DFT results

Calculations on Au1 Cu4 Zr1 [F-43m] (+0.8% biaxial strain parallel to (111)) with DFT (r2SCAN) yield a computed energy gap of 0.00 eV.

Calculations on SrYAuSeTe2 [Cmcm] with HLE16 yield a computed energy gap of 1.50 eV.

With GFN1-xTB (tight binding), we obtain for B2 N1 P1 [P-4m2] (+0.8% biaxial strain parallel to (001)) a computed energy gap of 2.89 eV.

With DFT (r2SCAN), we obtain for magnesium pyrovanadate [C2/m] (keeping the Cd₂V₂O₇ lattice) a computed energy gap of 3.07 eV.

With r²SCAN+SOC, we obtain for Al5 Ga1 [C2] a computed energy gap of 0.00 eV.

Calculations on magnesite (MgCO3) [R-3c] (at 10 GPa) with DD-r²SCANH yield a computed energy gap of 9.51 eV.

With hybrid DFT (HSE06), we obtain for Ga2 Mg1 Ti1 [P4/mmm] (+1.6% strain along the [001] axis, no transverse cell relaxation) a computed energy gap of 0.00 eV.

Calculations on Cd3 S1 Sn2 Te4 [R3m] with DSH yield a computed energy gap of 0.90 eV.

With WC, we obtain for C1 Hf2 Sb1 [P6₃/mmc] a computed energy gap of 0.00 eV.

Calculations on Ge1 Mn2 Pt1 [P4/mmm] (-2.4% [100] uniaxial strain) with hybrid DFT (HSE06) yield a computed energy gap of 0.00 eV.

Calculations on Zr3S2Se4 [R3] (-2% uniaxial strain along [0001]) with r²SCAN+D3(BJ) yield a computed energy gap of 0.71 eV.

Calculations on Cu1 Li1 S4 Sc2 [I-42m] (keeping the LiCuSc₂Se₄ lattice) with DFT (LDA) yield a computed energy gap of 1.60 eV.

With mBEEF, we obtain for In3 Ni2 [P-3m1] (+1.6% [11-20] uniaxial strain) a computed energy gap of 0.00 eV.

With r²SCAN+rVV10+SOC, we obtain for Ba1 Cl6 Mg1 Tl2 [R-3] a computed energy gap of 4.12 eV.

Calculations on h-BN [P63/mmc] (+1.2% biaxial strain in the (0001) plane) with hybrid DFT (HSE06) yield a computed energy gap of 5.44 eV. In the lab, unstrained BN (hexagonal, P63/mmc) shows a band gap of 5.9 eV.

Calculations on Mg1 Ni1 Pt2 [Cmmm] (+4.5% [010]/[100] shear strain) with PBEsol+DMFT yield a computed energy gap of 0.00 eV.

Calculations on Al1 Bi2 In1 [R3m] with HLE17 yield a computed energy gap of 0.00 eV.

With hybrid DFT (HSE06), we obtain for strontium tungsten oxide [P2/c] a computed energy gap of 4.80 eV.

Calculations on Ga1 Lu3 N6 Y2 [P-6m2] with SCAN yield a computed energy gap of 1.40 eV.

With DFT (PBEsol), we obtain for Nb1 W1 [P4₂/mmc] a computed energy gap of 0.00 eV.

With DFT (PBEsol), we obtain for Al2 Ge1 Mg1 N4 [I-42m] a computed energy gap of 3.30 eV.

With DFT (PBEsol), we obtain for Eu1 Se1 Sn1 Te1 [R-3m] a computed energy gap of 0.00 eV.

Calculations on Nb5Ta2 [R-3m] with HISS yield a computed energy gap of 0.00 eV.

With DFT (LDA), we obtain for FeSi [Pm-3m] (+2% biaxial strain in the (110) plane) a computed energy gap of 0.00 eV. Experimentally, unstrained FeSi (cubic B20, P213) has a band gap of 0.07 eV (single crystal, 10 K, infrared reflectivity with Kramers-Kronig analysis).